We ran rev-vdW-DF2 on BrLaO (space group P4/nmm) and found that its formation energy from the elements is -3.13 eV per atom.
We ran vdW-DF-cx on EuZnGeS4 (space group Fddd) and found that its formation energy from the elements is -1.02 eV per atom.
We ran vdW-DF-cx on AlClO (space group Pmmn) and found that its formation energy from the elements is -2.52 eV per atom. In experiments on AlClO (Pmmn), the formation enthalpy is -2.746 eV/atom (powder, 298 K, solution calorimetry).
When CaTa2O6 (space group Pnma) is calculated with r²SCAN+rVV10, corrected for spin-orbit coupling, the formation energy from the elements is -3.33 eV per atom.
We ran rev-vdW-DF2 on chalcopyrite CuGaTe2 and found that its formation energy from the elements is -0.24 eV per atom. Measurements on it find a formation enthalpy of -168.2 kJ/mol.
When CdCsSe3Y (space group Cmcm) is calculated with DFT-r2SCAN, the formation energy from the elements is -1.61 eV per atom.
When Cl4Cs2Cu (space group Pnma) is calculated with rVV10, the formation energy from the elements is -1.59 eV per atom.
We ran revTPSS on Ga3Sc5 (space group P63/mcm) and found that its formation energy from the elements is -0.57 eV per atom. When Ga3Sc5 (P63/mcm) is measured, the formation enthalpy is -475 kJ/mol (give or take 0.021, by high-temperature direct synthesis calorimetry).
When D022 VPt3 (space group I4/mmm) is calculated with HSEsol, the formation energy from the elements is -0.57 eV per atom. In experiments on it, the formation enthalpy is -110 kJ/mol (direct synthesis calorimetry at 1473 K).
We ran PET-OMat (a learned potential that was trained on PBE), at its own relaxed structure and not DFT's on PbPt (space group P63/mmc) and found that its formation energy from the elements is -0.23 eV per atom. Experiment gives it a formation enthalpy of -69.39 kJ/mol (high-temperature direct synthesis calorimetry).
We ran vdW-DF-cx on AlC3Nb4 (space group P63/mmc) and found that its formation energy from the elements is -0.66 eV per atom.
When AgHf (space group P4/nmm) (geometry optimized with r2SCAN) is calculated with RPA, the formation energy from the elements is -0.09 eV per atom.